Within PBEsol, trigonal C1 Nb2 (space group P-3m1) is found to have a density of states within about 0.2 eV of the Fermi level of 0.479 states/eV per atom, a shear modulus (Hill average) of 57.06 GPa, a Young's modulus (Hill average) of 158.3 GPa, an elastic constant C11 of 427.9 GPa, an elastic constant C12 of 152.8 GPa and an elastic constant C13 of 128.6 GPa.
Within rev-vdW-DF2, TaAl2 (space group Fmmm) (on the lattice of TaW2) is found to have a density of states within about 0.2 eV of the Fermi level of 0.514 states/eV per atom and a mean Fermi velocity of 6.643 10⁵ m/s.
Within PBE, tetragonal Cu1 Ru3 (space group P4/mmm) (cell parameters taken from CuAl3) is found to have a density of states within about 0.2 eV of the Fermi level of 1.532 states/eV per atom and a mean Fermi velocity of 3.245 10⁵ m/s.
hcp Tc was studied in PBE, where its density of states within about 0.2 eV of the Fermi level equals 1.012 states/eV per atom and its mean Fermi velocity equals 4.986 10⁵ m/s.
Within PBE, hexagonal Pt1 Sb1 (space group P63/mmc) (cell parameters taken from NiSb) is found to have a density of states within about 0.2 eV of the Fermi level of 0.304 states/eV per atom and a mean Fermi velocity of 9.320 10⁵ m/s.
As measured, Ag (Fm-3m) at ambient pressure has a plasma energy of 9.17 eV (Drude fit to measured dielectric function). Within LDA, 3C-Ag (at 10 GPa) is found to have a density of states within about 0.2 eV of the Fermi level of 0.251 states/eV per atom, a mean Fermi velocity of 14.52 10⁵ m/s, a Drude plasma energy (mean over directions) of 9.485 eV and a resistivity times mean free path, ρλ (mean over directions) of 8.014 10⁻¹⁶ Ω m².
tetragonal C2 Mo1 Si1 (space group P-4m2) was studied in PBE, where its density of states within about 0.2 eV of the Fermi level equals 0.694 states/eV per atom and its mean Fermi velocity equals 3.790 10⁵ m/s.
rhombohedral C1 Mo1 Ti1 (space group R3m) was studied in optB88-vdW, where its density of states within about 0.2 eV of the Fermi level equals 0.765 states/eV per atom and its mean Fermi velocity equals 2.628 10⁵ m/s.
Within PBEsol, tetragonal C1 Ge3 (space group P-4m2) is found to have a density of states within about 0.2 eV of the Fermi level of 0.111 states/eV per atom, a shear modulus (Hill average) of 64.41 GPa, a Young's modulus (Hill average) of 159.5 GPa, an elastic constant C11 of 175.8 GPa, an elastic constant C12 of 59.62 GPa and an elastic constant C13 of 65.30 GPa.
Within r²SCAN, CaCuP (space group P63/mmc) (remark: doubtful) is found to have a density of states within about 0.2 eV of the Fermi level of 0.051 states/eV per atom.
tetragonal Cu2 Pt1 Rh1 (space group I-4m2) was studied in LDA, where its density of states within about 0.2 eV of the Fermi level equals 1.320 states/eV per atom, its mean Fermi velocity equals 1.909 10⁵ m/s and its largest spin moment on one atom equals 0.000 μB.
CsCl-type CaCd was studied in SCAN, where its density of states within about 0.2 eV of the Fermi level equals 0.573 states/eV per atom and its mean Fermi velocity equals 8.181 10⁵ m/s.
When Ti0.5Nb0.5N (alloy, Fm-3m) is measured, the plasma energy is 8.57 eV (film, ellipsometry) and the plasma energy is 8.67 eV (film, ellipsometry). hexagonal N2 Nb1 Ti1 (space group P-6m2) was studied in r²SCAN, where its density of states within about 0.2 eV of the Fermi level equals 0.459 states/eV per atom, its mean Fermi velocity equals 3.634 10⁵ m/s, its Drude plasma energy (mean over directions) equals 4.219 eV, its Drude plasma energy (in the basal plane) equals 3.416 eV, its Drude plasma energy (along c) equals 5.482 eV and its resistivity times mean free path, ρλ (mean over directions) equals 11.34 10⁻¹⁶ Ω m².
cubic Cd1 O1 (space group Fm-3m) was studied in LDA (remark: doubtful), where its density of states within about 0.2 eV of the Fermi level equals 0.045 states/eV per atom.
Within LDA, rhombohedral C2 Cr1 Ti1 (space group R-3m) is found to have a density of states within about 0.2 eV of the Fermi level of 0.513 states/eV per atom and a mean Fermi velocity of 2.714 10⁵ m/s.
WC-type ZrTe (+2.4% [0001] uniaxial strain, lateral dimensions fixed) was studied in r2SCAN+SOC (remark: doubtful), where its density of states within about 0.2 eV of the Fermi level equals 0.139 states/eV per atom.
D022 VAl3 (space group I4/mmm) (+1.5% strain applied along the [110] axis) was studied in r²SCAN (remark: doubtful), where its density of states within about 0.2 eV of the Fermi level equals 0.161 states/eV per atom.
Within optB88-vdW, L12 ScAl3 (cell parameters taken from ScGa3) is found to have a density of states within about 0.2 eV of the Fermi level of 0.333 states/eV per atom.
As measured, TiN (Fm-3m) has a plasma energy of 7 eV. Within r²SCAN, rock-salt TiN (space group Fm-3m) is found to have a density of states within about 0.2 eV of the Fermi level of 0.409 states/eV per atom, a mean Fermi velocity of 7.266 10⁵ m/s, a Drude plasma energy (mean over directions) of 7.870 eV and a resistivity times mean free path, ρλ (mean over directions) of 5.992 10⁻¹⁶ Ω m².
Within LDA, cubic Al3 Zr1 (space group Pm-3m) (cell parameters taken from ZrIr3) is found to have a density of states within about 0.2 eV of the Fermi level of 0.398 states/eV per atom and a mean Fermi velocity of 7.915 10⁵ m/s.
Within PBE, tetragonal Al4 Cu1 Ti1 (space group I4/mmm) is found to have a density of states within about 0.2 eV of the Fermi level of 0.864 states/eV per atom.
Within revPBE, CsCl-type TiRu is found to have a density of states within about 0.2 eV of the Fermi level of 0.268 states/eV per atom, a mean Fermi velocity of 6.622 10⁵ m/s, a Drude plasma energy (mean over directions) of 4.951 eV and a resistivity times mean free path, ρλ (mean over directions) of 14.57 10⁻¹⁶ Ω m².
Within PBEsol+D3(BJ), δ-AuSn (space group P63/mmc) (at 4 GPa) is found to have a density of states within about 0.2 eV of the Fermi level of 0.313 states/eV per atom and a mean Fermi velocity of 11.61 10⁵ m/s.
Within r²SCAN, rock-salt ScSb (space group Fm-3m) (at 1.5 GPa) is found to have a density of states within about 0.2 eV of the Fermi level of 0.146 states/eV per atom.